Simulation summary

Within HSE, Sr₂AlOsO₆ in Fm-3m, #225 is found to have an atomic volume of 11.4 Å³ per atom.
Within GGA-PBE, CsVO₂S in Pbcm, #57 is found to have an atomic volume of 29.3 Å³ per atom.
PtIn in C2/m, #12 was studied in r²SCAN, where its atomic volume equals 18.9 Å³ per atom.
Within r²SCAN, Hf₄Os₃Ir in Im-3m, #229 is found to have an atomic volume of 17.1 Å³ per atom.
LiBF₄ in Pmn2₁, #31 was studied in r²SCAN0, where its atomic volume equals 9.6 Å³ per atom. When LiBF4 (P3121) is measured, the volume is 12.67 Å³/atom (200 K, diffraction).
Within r²SCAN, CsLa₂Br₄Cl in I4/mcm, #140 is found to have an atomic volume of 33.8 Å³ per atom.
KAu4In2 in I4/mcm (no spin) was studied in r²SCAN, where its atomic volume equals 23.0 Å³ per atom. When KAu4In2 (I4/mcm) is measured, the volume is 22.45 Å³/atom (293 K, diffraction).
Within r²SCAN, Y₄RhC₂O in P6₃/mmc, #194 is found to have an atomic volume of 17.1 Å³ per atom.
Within r²SCAN, K₂CuMnF₆ in I4/mmm, #139 is found to have an atomic volume of 13.6 Å³ per atom.
Within r²SCAN, LiTlHgTe₂ in I-4m2, #119 is found to have an atomic volume of 30.4 Å³ per atom.
Within GGA-PBE, Mn₂FeO₄Br in P4/nmm, #129 is found to have an atomic volume of 17.1 Å³ per atom.
Within r²SCAN, Sr3Cd2Zn4Ga4Ge2 in I4/mmm is found to have an atomic volume of 21.1 Å³ per atom.